Co$_{2}$Ir (I4/mmm, tetragonal) (at 10 GPa) was studied in PW91, where its mean atomic volume equals 11.8 Å³ per atom.
alpha-MoCl$_{3}$ (-3.6% biaxial strain in the (001) plane, other dimensions held) was studied in rVV10, where its largest single-site spin moment (m$_{max}$) equals 1.160 μB, its E$_{strain}$ equals 19.91 meV/atom and its ⟨σ$_{∥}$⟩ (tension positive) equals -4.238 GPa.
Within PBE0@PBE, rocksalt PbTe (Fm$\bar{3}$m, cubic) (+1% biaxial strain in the (001) plane, other dimensions held) is found to have a computed VBM–CBM gap of 1.64 eV. In the lab, unstrained PbTe (rock salt, Fm-3m) shows a band gap of 0.19 eV (4 K, earlier experiment).
Within PET-OMAD-S (machine-learned potential), Ti$_{4}$CdSnC$_{2}$ (P$\bar{6}$m2, hexagonal) is found to have a mean atomic volume of 14.5 Å³ per atom.
Within GGA-PBEsol, TaVN2 (P-6m2) (at 6 GPa) is found to have a DOS within ~0.2 eV of E$_{F}$ of 0.093 states/eV per atom.
Within GGA-PBE, Pt$_{2}$CoGe$_{2}$ (Amm2, orthorhombic) (at 2.5 GPa) is found to have a DOS within ~0.2 eV of E$_{F}$ of 0.534 states/eV per atom.
Within PBE+D3, In2Si2O7 (C2/m) is found to have a computed VBM–CBM gap of 2.64 eV.
Cd$_{2}$SSe (Cm, monoclinic) was studied in GGA-PBE, where its mean atomic volume equals 27.9 Å³ per atom.